First-principles data

## TiTaNbCo (F-43m), on the lattice of TiTaMoCo
r2SCAN meta-GGA results
magnetic moment: 0.11 μB/atom

## TaNbW6S12Se4 (Imm2)
r²SCAN+D3(BJ) results
remark: doubtful: it includes the strain energy of another functional's geometry
formation energy: -0.93 eV/atom

## CsCl-type UBi
DFT (PBEsol) results
atomic volume: 26.5 Å3/atom
measured: UBi (Fm-3m): volume 32.22 Å³/atom (diffraction)

## HfTi2PdNi3P4 (Pm)
MACE-MPA-0 (machine-learned potential) results
remark: without LO-TO splitting
highest-frequency Γ mode without LO–TO splitting: 345 cm^-1